Simulation summary

Experimentally, CuGaSe2 (I-42d) has a band gap of 1.65 eV (chalcopyrite). chalcopyrite copper gallium diselenide was studied in HSEsol, where its theoretical bandgap energy equals 1.21 eV.
A (010) film of Ga (about 12 Å thick, with Al for the outermost Ga) was studied in optPBE-vdW (remark: doubtful), where its density of electronic states g(E) within roughly 0.2 eV on either side of the Fermi level equals 0.411 states/eV per atom.
Within r2SCAN, the (100) facet of Ni<sub>3</sub>Sn<sub>2</sub>Sb (nickel tin antimonide) (No. 63) (thickness t = 5.9 Å) is found to have an average nearest-neighbor distance of 2.521 Å, a vertical distance between the film's topmost and bottommost nuclei of 3.890 Å and a shortest interatomic distance of 2.495 Å.
Within HSE06, MgAg<sub>2</sub>SnTeSe<sub>3</sub> (No. 8) is found to have an energy of mixing ΔE<sub>mix</sub> (reference states: MgAg<sub>2</sub>SnTe<sub>4</sub> and MgAg<sub>2</sub>SnSe<sub>4</sub>, both in space group I-42m) of 6.404 meV/atom.
In experiments on undoped CuAlSe2 (chalcopyrite, I-42d), the band gap is 2.7 eV (direct). A Sb-for-Al substitution in chalcopyrite copper aluminum diselenide (1 of 8 replaced) was studied in evGW0@r2SCAN, where its theoretical largest energy gap near the Fermi level equals 1.421 eV and its theoretical occupied-unoccupied gap equals 1.421 eV.
Within PBEsol, a Ni-for-Zn substitution (site 2 of 2) in MgRh<sub>4</sub>Zn<sub>2</sub>Ge (magnesium rhodium zinc germanide) (No. 123) (1 of 8 replaced) is found to have a density of electronic states g(E) within roughly 0.4 eV on either side of the Fermi level of 0.462 states/eV per atom, a spin polarization ratio near the Fermi energy of -8.44 %, a total spin moment m<sub>s</sub> of the cell of 0.856 μB and a highest spin magnetic moment among all atomic sites of 0.492 μB.
Within r2SCAN+D3(BJ)-ATM, V3SiC (Pnma) is found to have a density of electronic states g(E) within roughly 0.4 eV on either side of the Fermi level of 0.579 states/eV per atom.
When TlCdBr3 (Pnma) is measured, the volume is 29.86 Å³/atom (diffraction). Within PBEsol, TlCdBr<sub>3</sub> (thallium cadmium bromide) (No. 62) is found to have an average volume per atom of 29.1 A^3/atom.
Within MACE-MPA-0 (machine-learned potential), PbCu<sub>2</sub>O<sub>3</sub> (lead copper oxide) (No. 65) is found to have an average volume per atom of 14.3 A^3/atom.
When bulk HgSe (F-43m) is measured, the band gap is 0.0 eV (zero-gap material). Within HSE06, the mercury selenide (100) surface (No. 31) (thickness t = 3.9 Å) is found to have a theoretical minimum direct band gap of 1.743 eV.
Within HISS, ordered PbS<sub>0.75</sub>Se<sub>0.25</sub> (No. 25) is found to have a theoretical largest energy gap near the Fermi level of 1.065 eV and a theoretical occupied-unoccupied gap of 1.065 eV.
The (001) facet of Sc<sub>4</sub>OsCl<sub>4</sub> (scandium osmium chloride) (No. 15) (thickness t = 12.1 Å) was studied in MACE-MPA-0 (machine-learned potential), where its surface energy γ equals 0.76 J/m^2.
The (11-20) surface of V4InAlC2 (P-6m2) (5.9 Å film) was studied in r2SCAN+D3(BJ)-ATM, where its density of electronic states g(E) within roughly 0.2 eV on either side of the Fermi level equals 0.534 states/eV per atom.
An I-for-Te substitution (site 2 of 2) in ordered ZnS<sub>0.2</sub>Te<sub>0.8</sub> (No. 8) (1 of 12 replaced) was studied in HSE06, where its theoretical largest energy gap near the Fermi level equals 1.862 eV and its theoretical occupied-unoccupied gap equals 0.000 eV.
Within PBEsol, the (11-20) facet of BaCoF<sub>6</sub> (barium cobalt fluoride) (No. 166) (thickness t = 3.6 Å) is found to have a net spin moment of 0.12 μ_B/atom.
the Ba-Ca-Ir-Ga compound BaCaIrGa (No. 160) was studied in LDA (remark: doubtful: it includes the strain energy of another functional's geometry), where its E<sub>form</sub> equals -0.38 eV/atom.